Simulation summary

Within AM05, A15 V3Si [Pm-3n] is found to have a G<sub>iso</sub> of 53.0 GPa, a polycrystalline Young's modulus E of 147 GPa, an aggregate Poisson's ratio of 0.385, a c<sub>11</sub> of 252 GPa, a c<sub>12</sub> of 193 GPa and a c<sub>13</sub> of 193 GPa. Measurements on V3Si (Pm-3n) find a Young's modulus of 213 GPa (ultrasonic), a Poisson's ratio of 0.298, a C11 of 233.6 GPa (single crystal, 77 K, ultrasonic) and a C12 of 151 GPa (single crystal, 77 K, ultrasonic).

Mo<sub>2</sub>S<sub>3</sub> [P2<sub>1</sub>/m, No. 11] was studied in r2SCAN+rVV10, where its energy of cohesion equals 5.09 eV/atom.

Within HSEsol, UAs<sub>2</sub> [P4/nmm, No. 129] is found to have an a of 3.947 Å and a unit cell dimension c of 8.222 Å. Experimentally, UAs2 (P4/nmm) has a = 3.962, c = 8.132 Å (Cu2Sb type).

Within vdW-DF2, Cs3Sb2Br9 [P-3m1] is found to have a ΔE<sub>f</sub> of -1.3 eV/atom.

Within PBE+D3, Ba<sub>2</sub>GaSe<sub>4</sub> [P2<sub>1</sub>/c, No. 14] is found to have an a of 13.170 Å, a b of 6.407 Å, a unit cell dimension c of 20.568 Å and a unit cell parameter beta of 104.61 deg. Experiment gives Ba2GaSe4 (P21/c) a = 13.239, b = 6.431, c = 20.643 Å (single crystal, single-crystal X-ray diffraction, on the paper's own axes).

Mn<sub>7</sub>SiO<sub>12</sub> [I4<sub>1</sub>/acd, No. 142] was studied in vdW-DF3-opt2, where its ΔE<sub>f</sub> equals -2.0 eV/atom. As measured, Mn7SiO12 (I41/acd) has a formation enthalpy of -4260 kJ/mol (braunite, 298.15 K).

Within optB86b-vdW, MoI<sub>2</sub> [Cmce, No. 64] is found to have a computed energy band gap of 1.6 eV.

InAlP2 [I-42d] was studied in GGA-PBEsol, where its a equals 5.668 Å and its unit cell dimension c equals 11.304 Å.

lacunar spinel AlV<sub>4</sub>S<sub>8</sub> [F-43m, No. 216] was studied in r2SCAN+D4, where its ΔE<sub>f</sub> equals -1.2 eV/atom.

Within r²SCAN, barringerite (Fe<sub>2</sub>P) is found to have a cell volume per atom of 11 Å^3/atom. In the lab, it shows a volume of 10.77 Å³/atom (diffraction).

MnGeAs<sub>2</sub> [I-42d, No. 122] was studied in r2SCAN+D4 (remark: in its own antiferromagnetic order), where its magnetic moment per atom equals 0.0 Bohr magnetons per atom.

Ca2Mg5Si8O22(OH)2 [C2/m] was studied in PBE+D3, where its static dielectric constant equals 7. When Ca2Mg5Si8O22(OH)2 (C2/m) is measured, the static permittivity is 7.6 (tremolite).